When a two-dimensional crystal of Sc2BiSbSe4Te2 (ε_biax = +2% in plane) is calculated with PET-OMat-S (machine-learned potential), the E(ε) − E(0) is 6.415 meV/atom and the mean normal membrane stress (tension positive) is 1.701 N/m.
We ran LAK on InGaAlP3 [P3m1] and found that its calculated direct gap Eg,dir is 1.872 eV.
We ran SevenNet-0+D3(BJ) (machine-learned potential) on TaNbN2 [Imm2] and found that its GH is 155.9 GPa, its E_VRH is 405.7 GPa, its polycrystalline Poisson's ratio ν (Hill average) is 0.301, its longitudinal acoustic velocity (polycrystalline average) is 6.872 km s⁻¹, its transverse acoustic velocity vT in polycrystalline form is 3.665 km s⁻¹ and its Debye characteristic temperature from elastic data is 551.5 K.
When ordered CaTi0.5Zr0.5O3 [P4/mmm] is calculated with DFT-LDA, the calculated direct gap Eg,dir is 2.438 eV.
We ran SevenNet-0+D3(BJ) (machine-learned potential) on rock-salt gallium(III) nitride (-3% isotropic strain within the (001) plane) and found that its lowest optical phonon frequency at Γ (imaginary shown as negative) is -233.3 cm-1.
When CrGa4 intermetallic [C2/m] is calculated with GGA-PBEsol, the mean density of states in a window of roughly ±0.4 eV centred on EF is 0.500 states/eV per atom and the max. atomic spin moment ms is 2.552 μ_B.
When the yttrium gallium aluminum nitride YGa2AlN4 [Pm] (ε_[100] = -1.6%, uniaxial) is calculated with HSE06@PBE, the calculated direct gap Eg,dir is 2.919 eV.
When Li3Al2Bi2 intermetallic [C2/m] is calculated with GGA-PBE, the mean density of states in a window of roughly ±0.2 eV centred on EF is 0.220 states/eV per atom.
We ran GGA-PBEsol on MgCdF4 [Cmmm] (-3% biaxial strain in the (010) plane) and found that its unit cell dimension a is 6.747 Å, its b-axis lattice constant is 7.054 Å, its cell parameter along the c axis is 3.144 Å, its mass density is 4.721 g/cm^3, its average nearest-neighbor distance ⟨dNN⟩ is 1.987 Å and its minimum distance from Mg to its nearest neighbors is 1.906 Å.
We ran SevenNet-0 (machine-learned potential) on 2H-CuInO2 [P63/mmc] and found that its volume per atom is 14.2 Å^3/atom. In experiments on CuInO2 (R-3m), the volume is 13.60 Å³/atom (diffraction).
We ran RPBE on zinc-blende Sn0.5Ge0.5 (ε_[111] = +0.5%, uniaxial) and found that its mean density of states in a window of roughly ±0.2 eV centred on EF is 0.047 states/eV per atom.
When a two-dimensional crystal of SnSb2S2Te2 is calculated with GGA-PBEsol, the electron effective mass is 0.28 m0.
When the vanadium tantalum niobium carbide V3TaNb2C6 [P-6] is calculated with r²SCAN, the mean density of states in a window of roughly ±0.4 eV centred on EF is 0.464 states/eV per atom.
When the gallium aluminum arsenide GaAl5As6 [Pmm2] (ε_[010] = +2%, uniaxial) is calculated with PET-OMAD-S (machine-learned potential), the E(ε) − E(0) is 2.665 meV/atom and the uniaxial normal stress (compression negative) is 1.848 GPa.
We ran MACE-MPA-0+D3(BJ) (machine-learned potential) on BiSb3SeTe5 [Cm] (+1.2% biaxial strain in the (100) plane) and found that its volume per atom is 31.5 Å^3/atom.
We ran GGA-PBEsol on the cesium indium vanadium phosphide Cs4InVP4 [I222] (sheared by +4.5% between the [010] and [100] axes) and found that its calculated direct gap Eg,dir is 0.194 eV.
We ran GGA-PBEsol on ordered Sn0.25Si0.25Ge0.5 [P3m1] (+1.5% isotropic strain within the (0001) plane) and found that its E(ε) − E(0) is 4.947 meV/atom and its average in-plane stress (σxx + σyy)/2 (tensile > 0) is 2.193 GPa.
We ran GGA-PBEsol on GeTiO3 [P4mm] and found that its hole effective mass mh* harmonically averaged over directions is 0.612 m0.
We ran GGA-PBEsol on Ta2NbPO10 [Pmm2] and found that its lowest optical phonon frequency at Γ (imaginary shown as negative) is -531.3 cm-1.
When CaSO4 [F-43m] (+1% uniaxial strain along [111]) is calculated with RPBE (remark: without LO-TO splitting), the top zone-centre optical mode is 1056 cm-1. As measured, unstrained CaSO4 (Cmcm) has a highest zone-centre phonon of 1160 cm⁻¹ (Raman).
We ran MACE-MPA-0+D3(BJ) (machine-learned potential) on thortveitite-type indium disilicate and found that its E_f is -2.48 eV/atom.
We ran r²SCAN on Ti2Ru3RhAl2 intermetallic [P4/mmm] (-1% isotropic strain within the (001) plane) and found that its mean density of states in a window of roughly ±0.2 eV centred on EF is 0.290 states/eV per atom, its E(ε) − E(0) is 4.624 meV/atom and its average in-plane stress (σxx + σyy)/2 (tensile > 0) is -4.782 GPa.
We ran PBE+D3(BJ) on aluminum antimonide [F-43m] (ε_[111] = +1%, uniaxial) (remark: doubtful: the k-points may have missed a band edge, or a crossing of bands) and found that its electron effective mass is 0.34 m0. Measurements on unstrained AlSb (zincblende, F-43m) find an electron mass of 0.39 m_e.
We ran GGA-PBE on NbSnS4 [P2/m] (remark: doubtful: it includes the strain energy of another functional's geometry) and found that its E_f is -0.63 eV/atom.
When the tungsten molybdenum nitride WMo2N3 [P-3m1] (ε_[0001] = +1%, uniaxial) is calculated with r²SCAN, the calculated VBM–CBM gap is 0.00 eV.
When Ge4SSe3 [Pm] is calculated with DFT-LDA, the hole effective mass mh* harmonically averaged over directions is 0.680 m0.
When manganese(II) orthosilicate [Fd-3m] is calculated with PET-OMat-S (machine-learned potential) (remark: not the ground state), the lowest optical phonon frequency at Γ (imaginary shown as negative) is 103.1 cm-1.
When ordered InAs0.5Sb0.5 [C222] (ε_[100] = -1.5%, uniaxial) is calculated with GGA-PBE, the unit cell dimension a is 3.137 Å, the b-axis lattice constant is 8.090 Å, the cell parameter along the c axis is 8.106 Å, the mass density is 6.883 g/cm^3, the average nearest-neighbor distance ⟨dNN⟩ is 2.926 Å and the minimum distance from In to its nearest neighbors is 2.883 Å.
When Na2TaNbO6 [P4/mmm] is calculated with r²SCAN (remark: doubtful), the hole effective mass mh* harmonically averaged over directions is 1.643 m0.
We ran GGA-PBEsol on ordered Hf0.5Zr0.5O2 [Cmmm] (ε_[100] = +2%, uniaxial) (remark: without LO-TO splitting) and found that its top zone-centre optical mode is 768 cm-1.
We ran r2SCAN+rVV10 on gold monoiodide [P42/ncm] and found that its lowest optical phonon frequency at Γ (imaginary shown as negative) is 17.70 cm-1.
When sodium sulphide [P63/mmc] is calculated with PW91, the volume per atom is 20.9 Å^3/atom. In experiments on Na2S (Fm-3m), the volume is 23.39 Å³/atom (diffraction).